Computed values

CuPdLa (P6_3/mmc) | r2SCAN meta-GGA | mass per unit volume 7.92 g/cm3 | E_hull (compound itself excluded from the hull) 16 meV/atom | cohesive energy of the solid 4.54 eV per atom | D(EF) 0.62 per eV per atom
CaPt3BeGe (P-6m2) | r2SCAN meta-GGA | cell volume per atom 17 Å3/atom
PdFe (I4_1/amd) | r2SCAN meta-GGA | heat of formation -0.1 eV per atom
Li4Sn3O8 (C2/m) | HSE06 hybrid DFT | computed electronic band gap 4.3 eV
CrFeBa2O8 (I-4) | r²SCAN+U | cell volume per atom 16 Å3/atom
PdPbF4 (I4/mcm) | optB86b-vdW | heat of formation -1.9 eV per atom
CdCl2 (R-3m) | HSE06+D3 | computed Eg (direct) 5.12 eV | mass per unit volume 4.16 g/cm3; vs measured: band gap 6.4 eV (single crystal, near-normal-incidence reflectance), density 4.07 g/cm³ (hexagonal)
NbAl2RbO6 (P-31m) | HSE06 hybrid DFT | computed Eg (direct) 4.81 eV
Li5SrO2N (P63/mmc) | HSE06 hybrid DFT | computed Eg (direct) 3.61 eV
Rb2CaO2 (Ibam) | r²SCAN+rVV10 | net magnetization 0.0 μB/atom
PuAcO4 (R-3m) | r2SCAN meta-GGA | shear modulus 59 GPa | elastic modulus (E) 158 GPa
KFe2Te2 (Cmmm) | r2SCAN meta-GGA (remark: the magnetic order is undecided) | largest site-resolved magnetic moment 3.08 μB | magnetization 0.00 T
Mn2CO3F2 (C2) | a study of an altermagnet's splitting in HSE06 (with r²SCAN's k-mesh correction) | HSE06-calculated average altermagnetic (AM) splitting of opposite-spin bands 0.055 eV
SnCsBr3 (I4/mcm) | r²SCAN+rVV10 | net magnetization 0.0 μB/atom
PdF3 (R-3c) | a test of r²SCAN's magnetic order (no splitting calculated) | HSE06-calculated average altermagnetic (AM) splitting of opposite-spin bands 0.000 eV
FeNiLi2O4 (C2/c) | r²SCAN+U | cell volume per atom 9 Å3/atom
TiAgF6 (P-1) | r2SCAN meta-GGA | mass per unit volume 4.04 g/cm3 | E_hull (compound itself excluded from the hull) -6 meV/atom | cohesive energy of the solid 4.37 eV per atom
CoReO4Br (R3m) | r2SCAN meta-GGA | mass per unit volume 4.49 g/cm3 | E_hull (compound itself excluded from the hull) 45 meV/atom | cohesive energy of the solid 4.97 eV per atom
Fe2CaO4 (R-3m) | r2SCAN meta-GGA | largest site-resolved magnetic moment 3.56 μB | magnetization 0.00 T | energy of the lowest non-ferromagnetic order relative to the ferromagnetic state -183.6 meV per magnetic atom; vs measured: Fe2CaO4 (Pnma): ordered moment 4 μB (for Fe, 4.2 K)
KN3 (R-3m) | r²SCAN+rVV10 | computed Eg (direct) 4.88 eV
AgCsCl3 (Pm-3m) | r²SCAN+rVV10 | mass per unit volume 4.34 g/cm3 | E_hull (compound itself excluded from the hull) -39 meV/atom | cohesive energy of the solid 2.99 eV per atom | D(EF) 0.25 per eV per atom
K3OCl (R-3) | r2SCAN meta-GGA | heat of formation -1.6 eV per atom
AgAs4O6Br (R3m) | rev-vdW-DF2 | net magnetization 0.0 μB/atom
SiH3Br (Cmc2_1) | HSE06 hybrid DFT | computed electronic band gap 5.8 eV
AlOF (I4_1md) | r²SCAN+D4 | cell volume per atom 10 Å3/atom
La9Cs2S9 (I4/mmm) | r2SCAN meta-GGA | largest site-resolved magnetic moment 0.08 μB | magnetization 0.02 T | absolute spin polarisation at the Fermi level 7 %
LuLiF4 (I4_1/a) | HSE06 hybrid DFT | computed electronic band gap 10.1 eV; vs measured: band gap 11.0 eV (scheelite)
AlZnSbTe (Pmm2) | r²SCAN+rVV10 | heat of formation -0.4 eV per atom
LuHfNbO6 (C2/c) | GGA-PBE | computed electronic band gap 2.5 eV
FeCoCs2S4 (Imm2) | r²SCAN+rVV10 | heat of formation -1.0 eV per atom
Cr4MnGeSe8 (F-43m) | r2SCAN meta-GGA | mass per unit volume 5.16 g/cm3 | cohesive energy of the solid 3.70 eV per atom
Ir2NaAs2 (I4/mmm) | r2SCAN meta-GGA | computed electronic band gap 0.0 eV